| Formula | Symmetry | Functional | Calculated band-gap energy [eV] | experiment |
|---|---|---|---|---|
| chalcopyrite lithium gallium telluride | #122 | HSE06@PBE | 2.39 | band gap 2.41 eV |
| barium hafnium nitride (BaHfN2) | #122 | RS-DDH | 3.30 | BaHfN2 (P4/nmm): band gap 2.17 eV (polycrystal, optical absorption edge) |